Simulation summary

Compound	Symmetry	Case	Functional	Remark	Result	observed
silicon carbide (010)	Aem2	slab: large	the study of adsorption in HSE06+D4 (starting from r2SCAN's structures)	-	H* adsorption energy ΔE<sub>ads</sub> (hybrid DFT, HSE06+D4) -0.74 eV	-
SnHf<sub>2</sub>	P6<sub>3</sub>/mmc	-	r2SCAN, harmonic	-	lowest zone-centre optical mode frequency calculated with r2SCAN (negative if imaginary) 59 cm-1; highest optical phonon frequency at the Gamma point calculated with r2SCAN without LO/TO splitting 182 cm-1; lowest r2SCAN phonon frequency at zone-boundary points q = G/2 (negative if imaginary) 52 cm-1; r2SCAN most negative phonon frequency (0 if no imaginary modes) 0 cm-1; highest r2SCAN phonon frequency 185 cm-1; centre of gravity of the r²SCAN vibrational density of states 121 cm-1	-
SnZnCu<sub>2</sub>SeS<sub>3</sub>	P1	-	an optimally tuned hybrid (PBE-based)	-	tuned short-range Hartree–Fock exchange fraction 26.4 %; spatial spread of the Wannier orbital on which the hybrid functional is tuned 0.72 Å²	-
BiY<sub>13</sub>BaK<sub>12</sub>S<sub>25</sub>	P1	-	r2SCAN	-	cell volume per atom 26.3 Å³ per atom	-
Be<sub>3</sub>BaO<sub>4</sub> (0001)	P-62c	-	r2SCAN	-	surface energy γ 0.76 J/m2	-
LiRbO	P4/nmm	-	optB86b-vdW	-	cell volume per atom 15.3 Å³ per atom	LiRbO (Pnma): volume = 17.11 Å³/atom (diffraction)
InNiTe<sub>4</sub>	P2/m	-	r2SCAN+rVV10	-	total magnetic moment per atom 0.00 Bohr magnetons per atom	-
sillenite ZnBi<sub>12</sub>O<sub>20</sub>	-	-	r2SCAN+rVV10	the magnetic order is undecided	maximum local moment m<sub>max</sub> 0.08 μ_B; saturation magnetic polarisation J<sub>s</sub> 0.03 T; absolute spin polarisation at the Fermi level 37 %; ferromagnetic stabilization energy relative to the lowest competing magnetic order 0.0 meV per magnetic atom	-
Fe<sub>12</sub>CN<sub>2</sub> (11-23)	P312	-	r2SCAN	-	surface energy γ 2.07 J/m2	-
AgMgSeI	Pca21	-	r2SCAN+rVV10	-	ρ 4.69 g/cm^3; energy above the convex hull of competing phases 44 meV atom⁻¹; cohesive energy E<sub>c</sub> 3.10 eV per atom	-
ordered Na<sub>0.25</sub>Li<sub>0.75</sub>MgSbO<sub>4</sub>	I-42d	-	r2SCAN	-	enthalpy of formation -2.16 eV per atom	-
Ba2AlTaO6	R-3m	-	HSE06	-	computed minimum direct band gap 5.04 eV; computed energy gap including spin-orbit interaction 5.01 eV	-